We ran LDA on LiC [Immm] ((001)-plane biaxial strain: +1.6%, cell clamped out of plane) and found that its computed energy band gap is 3.20 eV.
When TaWC [P3m1] is calculated with PBEsol, the θD^el is 463.8 K.
When ordered Ge₀.₇₅Si₀.₂₅ [P4̄m2] is calculated with PBEsol, the a-axis lattice constant is 3.962 Å, the lattice parameter c is 5.602 Å, the crystal density is 4.644 g/cm³ and the average distance from each atom to its closest neighbor is 2.417 Å.
When NaTaAs₂ [R3̄m] is calculated with r²SCAN, the crystal density is 6.985 g/cm³, the average distance from each atom to its closest neighbor is 2.711 Å, the a-axis lattice constant is 3.626 Å, the lattice parameter c is 22.16 Å and the mean distance d_avg of the 3 nearest atoms from the As site is 2.624 Å.
Experiment gives ReSi (P213) a Debye temperature of 420 K (FeSi type, calorimetric, extrapolated to 0 K). We ran PBEsol on FeSi-type ReSi and found that its Poisson's ratio (Voigt–Reuss–Hill average) is 0.329, its polycrystalline longitudinal sound velocity is 5.612 km s⁻¹, its aggregate shear-wave velocity VS is 2.830 km s⁻¹ and its θD^el is 396.7 K.
Experimentally, BaS (NaCl type, Fm-3m) at ambient pressure has a smallest direct gap of 3.94 eV (single crystal, 2 K, direct gap at X point). We ran GW (G0W0 from PBE) on rock-salt BaS [Fm3̄m] (external pressure of 1 GPa) and found that its computed lowest direct bandgap is 3.557 eV.
When ordered Ga₀.₅Al₀.₅P [P3m1] is calculated with LDA, the hole conductivity effective mass (directional harmonic mean) is 0.321 m_e.
When β-NiAl is calculated with revPBE+SOC, the electronic density of states near the Fermi level (within about 0.2 eV) is 0.419 states/eV per atom and the avg. Fermi velocity vF is 6.938 10⁵ m/s.
When hexagonal ReB₂ is calculated with PBE, the formation energy is -0.43 eV/atom.
When Al2InN3 [P-3m1] is calculated with PBEsol, the formation energy is -0.75 eV/atom.
When TaW2N3 [P-62m] is calculated with r²SCAN, the intrinsic resistivity at 300 K is 25.4 μΩ cm.
We ran MACE-MPA-0 (machine-learned potential) on CdTe (uniaxial strain ∥ [110]: +2.4%) and found that its strain energy is 2.100 meV atom⁻¹ and its σ_uniaxial (tensile > 0) is 0.762 GPa.
As measured, CuBr (F-43m) has a bulk modulus of 36.6 GPa (powder, high-pressure neutron diffraction). When CuBr [P63mc] is calculated with PBEsol, the bulk modulus B is 54 GPa.
When ordered Sn₀.₂₅Si₀.₇₅ [P4̄m2] (uniaxial strain ∥ [100]: -0.8%) is calculated with PBEsol, the polycrystalline shear modulus in the Voigt-Reuss-Hill approximation is 47.07 GPa, the E_Hill is 117.5 GPa, the strain energy is 0.607 meV atom⁻¹, the σ_uniaxial (tensile > 0) is -1.079 GPa, the Poisson's ratio (Voigt–Reuss–Hill average) is 0.248 and the polycrystalline longitudinal sound velocity is 6.203 km s⁻¹.
When InAlSi [F4̄3m] (cell parameters taken from LiAlSi) is calculated with PBEsol, the computed energy band gap is 0.00 eV.
When HfTiC [R3m] is calculated with rev-vdW-DF2, the electronic density of states near the Fermi level (within about 0.2 eV) is 0.601 states/eV per atom and the avg. Fermi velocity vF is 3.161 10⁵ m/s.